Hg2Zn2TeSSe2 [No. 160], superlattice with a 2 + 2 repeat | DFT (PBEsol) | density: 6.779 g/cm³ | mean distance to the nearest neighbour: 2.493 Å | lattice constant a: 4.173 Å | lattice constant c: 82.81 Å | mean distance from S to its 4 nearest neighbours: 2.496 Å | mean distance from Te to its 4 nearest neighbours: 2.721 Å
vacancy-ordered double perovskite Cs2SnCl6 | DFT (PBEsol) | density: 3.584 g/cm³ | mean distance to the nearest neighbour: 2.720 Å | lattice constant a: 10.34 Å | mean distance from Cs to its 12 nearest neighbours: 3.660 Å [observed: a = 10.35 Å (K2PtCl6 type)]
Mg2SeSO2 [No. 160], superlattice with a 1 + 1 repeat | DFT (PBEsol) | density: 3.542 g/cm³ | mean distance to the nearest neighbour: 1.938 Å | lattice constant a: 3.544 Å | lattice constant c: 24.77 Å | mean distance from S to its nearest neighbour: 1.757 Å | mean distance from Se to its nearest neighbour: 1.891 Å
Ge2SnSiO8 [No. 1], superlattice with a 2 + 2 repeat | DFT (PBEsol) | density: 3.754 g/cm³ | mean distance to the nearest neighbour: 1.741 Å | lattice constant a: 4.971 Å | lattice constant b: 7.347 Å | lattice constant c: 10.18 Å | mean distance from Si to its 4 nearest neighbours: 1.642 Å
infinite-layer CaFeO2 [No. 123] | DFT (PBEsol) | density: 4.678 g/cm³ | mean distance to the nearest neighbour: 2.038 Å | lattice constant a: 3.788 Å | lattice constant c: 3.164 Å | mean distance from Ca to its 8 nearest neighbours: 2.468 Å [observed: a = 3.891, c = 3.354 Å (diffraction)]
MgZnCd2Te4 [No. 115], superlattice with a 1 + 1 repeat | DFT (PBEsol) | density: 5.291 g/cm³ | mean distance to the nearest neighbour: 2.740 Å | lattice constant a: 4.498 Å | lattice constant c: 12.79 Å | mean distance from Mg to its 4 nearest neighbours: 2.776 Å | mean distance from Zn to its 4 nearest neighbours: 2.662 Å
BaSrZrTiO6 [No. 25], superlattice with a 2 + 2 repeat | r2SCAN meta-GGA | density: 5.604 g/cm³ | mean distance to the nearest neighbour: 2.113 Å | lattice constant a: 4.079 Å | lattice constant b: 16.11 Å | lattice constant c: 4.151 Å | mean distance from Ba to its 12 nearest neighbours: 2.913 Å
SiGeO4 [No. 51], superlattice with a 2 + 2 repeat | DFT-LDA | density: 2.459 g/cm³ | mean distance to the nearest neighbour: 1.634 Å | lattice constant a: 5.371 Å | lattice constant b: 5.395 Å | lattice constant c: 7.677 Å | mean distance from Si to its 4 nearest neighbours: 1.604 Å
Fe2NiPtB4 [No. 6], superlattice with a 2 + 2 repeat | DFT (PBEsol) | density: 10.09 g/cm³ | mean distance to the nearest neighbour: 1.968 Å | lattice constant a: 3.970 Å | lattice constant b: 3.096 Å | lattice constant c: 10.95 Å | β of the conventional cell: 90.02 °
Rb2Li2SeS [No. 25], superlattice with a 3 + 3 repeat | r2SCAN meta-GGA | density: 3.272 g/cm³ | mean distance to the nearest neighbour: 2.821 Å | lattice constant a: 4.505 Å | lattice constant b: 13.52 Å | lattice constant c: 7.394 Å | mean distance from Se to its 4 nearest neighbours: 2.656 Å
rock salt HgO [No. 225] | DFT (PBEsol) | density: 12.75 g/cm³ | mean distance to the nearest neighbour: 2.416 Å | lattice constant a: 4.833 Å | mean distance from Hg to its 6 nearest neighbours: 2.416 Å [observed: HgO (montroydite, Pnma): density = 11.209 g/cm³ (X-ray density)]
La2SbO2 [I4/mmm] | r2SCAN meta-GGA | density: 6.226 g/cm³ | mean distance to the nearest neighbour: 2.626 Å | lattice constant a: 4.050 Å | lattice constant c: 14.03 Å | mean distance from Sb to its 20 nearest neighbours: 3.895 Å [observed: a = 4.067, c = 13.705 Å (anti-ThCr2Si2 type tetragonal, powder)]
Au2CuPdIn3Sn [No. 25], superlattice with a 3 + 3 repeat | DFT (PBE) | density: 10.42 g/cm³ | mean distance to the nearest neighbour: 2.787 Å | lattice constant a: 3.602 Å | lattice constant b: 12.90 Å | lattice constant c: 10.56 Å | mean distance from Cu to its 9 nearest neighbours: 2.807 Å
SnPbCSi [Pmm2], 1 + 1 superlattice | r2SCAN meta-GGA | density: 6.691 g/cm³ | mean distance to the nearest neighbour: 2.371 Å | lattice constant a: 3.865 Å | lattice constant b: 4.065 Å | lattice constant c: 5.782 Å | mean distance from Sn to its 4 nearest neighbours: 2.410 Å
FeCoNi [Pmc21], 2 + 2 superlattice | DFT (PBE) | density: 8.624 g/cm³ | mean distance to the nearest neighbour: 2.479 Å | lattice constant a: 12.28 Å | lattice constant b: 5.034 Å | lattice constant c: 4.324 Å | mean distance from Co to its 12 nearest neighbours: 2.503 Å
Y2Ag2MgSn [No. 156], superlattice with a 2 + 2 repeat | r2SCAN meta-GGA | density: 6.217 g/cm³ | mean distance to the nearest neighbour: 2.892 Å | lattice constant a: 4.730 Å | lattice constant c: 14.79 Å | mean distance from Sn to its 10 nearest neighbours: 3.146 Å | mean distance from Mg to its 10 nearest neighbours: 3.130 Å
Mg3Zn3SSe5 [No. 8], superlattice with a 2 + 2 repeat | r2SCAN meta-GGA | density: 4.037 g/cm³ | mean distance to the nearest neighbour: 2.458 Å | lattice constant a: 21.11 Å | lattice constant b: 4.067 Å | lattice constant c: 13.34 Å | β of the conventional cell: 90.02 °
Ga4P2SbAs [Cm], 1 + 1 superlattice | DFT (PBEsol) | density: 4.920 g/cm³ | mean distance to the nearest neighbour: 2.408 Å | lattice constant a: 14.85 Å | lattice constant b: 3.992 Å | lattice constant c: 6.910 Å | β of the conventional cell: 117.6 °
LaYAl2O6 [No. 148], superlattice with a 2 + 2 repeat | DFT (PBEsol) | density: 6.012 g/cm³ | mean distance to the nearest neighbour: 1.984 Å | lattice constant a: 5.309 Å | lattice constant c: 25.65 Å | mean distance from La to its 12 nearest neighbours: 2.670 Å | mean distance from Y to its 12 nearest neighbours: 2.635 Å
InGaSeS [No. 6], superlattice with a 1 + 1 repeat | DFT (PBEsol) | density: 5.494 g/cm³ | mean distance to the nearest neighbour: 2.484 Å | lattice constant a: 4.406 Å | lattice constant b: 3.887 Å | lattice constant c: 10.43 Å | β of the conventional cell: 91.01 °
ZrWN2 [No. 187] | DFT (PBEsol) | density: 11.46 g/cm³ | mean distance to the nearest neighbour: 2.195 Å | lattice constant a: 2.931 Å | lattice constant c: 5.900 Å | mean distance from Zr to its 6 nearest neighbours: 2.354 Å
Zn4SSeTe2 [No. 99] | DFT (PBE) | density: 5.795 g/cm³ | mean distance to the nearest neighbour: 2.583 Å | lattice constant a: 3.835 Å | lattice constant c: 12.23 Å | mean distance from Zn to its nearest neighbour: 2.539 Å
TaVC2 [No. 187] | DFT (PBE) | density: 10.07 g/cm³ | mean distance to the nearest neighbour: 2.176 Å | lattice constant a: 2.966 Å | lattice constant c: 5.538 Å | mean distance from V to its 6 nearest neighbours: 2.149 Å
HfSeS [P3m1], 1 + 1 superlattice | PBE+D3(BJ) | density: 7.009 g/cm³ | mean distance to the nearest neighbour: 2.583 Å | lattice constant a: 3.660 Å | lattice constant c: 5.913 Å | mean distance from Se to its 3 nearest neighbours: 2.671 Å | mean distance from S to its 3 nearest neighbours: 2.540 Å
MnP-type PdSi [No. 62] | DFT (PBEsol) | density: 7.652 g/cm³ | mean distance to the nearest neighbour: 2.432 Å | lattice constant a: 5.550 Å | lattice constant b: 3.458 Å | lattice constant c: 6.084 Å | mean distance from Si to its 8 nearest neighbours: 2.569 Å [observed: density = 7.693 g/cm³ (MnP type, X-ray density), a = 5.617, b = 3.391, c = 6.153 Å (diffraction, on the paper's own axes)]
TaMo [P4/nmm], 2 + 2 superlattice | DFT (PBEsol) | density: 14.03 g/cm³ | mean distance to the nearest neighbour: 2.746 Å | lattice constant a: 3.185 Å | lattice constant c: 6.459 Å | mean distance from Mo to its 8 nearest neighbours: 2.746 Å | mean distance from Ta to its 8 nearest neighbours: 2.797 Å
PdCoSi2 [No. 26] | DFT (PBE) | density: 6.922 g/cm³ | mean distance to the nearest neighbour: 2.321 Å | lattice constant a: 3.246 Å | lattice constant b: 6.072 Å | lattice constant c: 5.391 Å | mean distance from Pd to its 12 nearest neighbours: 2.746 Å
PdRh [No. 59], superlattice with a 2 + 2 repeat | DFT (PBE) | density: 11.86 g/cm³ | mean distance to the nearest neighbour: 2.689 Å | lattice constant a: 2.753 Å | lattice constant b: 3.854 Å | lattice constant c: 5.525 Å | mean distance from Pd to its 12 nearest neighbours: 2.759 Å
In6N2P2SbAs [No. 156], superlattice with a 2 + 2 repeat | DFT (PBE) | density: 5.481 g/cm³ | mean distance to the nearest neighbour: 2.411 Å | lattice constant a: 4.066 Å | lattice constant c: 41.28 Å | mean distance from As to its 4 nearest neighbours: 2.615 Å
Li2TaNbO6 [R3], 1 + 1 superlattice | DFT (PBEsol) | density: 6.062 g/cm³ | mean distance to the nearest neighbour: 1.931 Å | lattice constant a: 5.138 Å | lattice constant c: 13.79 Å | mean distance from Nb to its 6 nearest neighbours: 1.992 Å | mean distance from Ta to its 6 nearest neighbours: 1.994 Å
AgPt [No. 123], superlattice with a 1 + 1 repeat | DFT (PBE) | density: 15.18 g/cm³ | mean distance to the nearest neighbour: 2.786 Å | lattice constant a: 2.786 Å | lattice constant c: 4.268 Å | mean distance from Ag to its 12 nearest neighbours: 2.865 Å | mean distance from Pt to its 12 nearest neighbours: 2.865 Å
BaSrMnWO6 [No. 166], superlattice with a 2 + 2 repeat | DFT (PBEsol) | density: 7.162 g/cm³ | mean distance to the nearest neighbour: 2.126 Å | lattice constant a: 5.686 Å | lattice constant c: 27.81 Å | mean distance from Ba to its 12 nearest neighbours: 2.868 Å | mean distance from Sr to its 12 nearest neighbours: 2.817 Å